Benchmark for YCuGe (P63mc)

Lattice constant a
- calculated, GGA-PBEsol: 4.201 Å
- expt.: 4.222 Å (polycrystal, powder X-ray diffraction)

Lattice constant c
- calculated, GGA-PBEsol: 7.191 Å
- expt.: 7.331 Å (polycrystal, powder X-ray diffraction)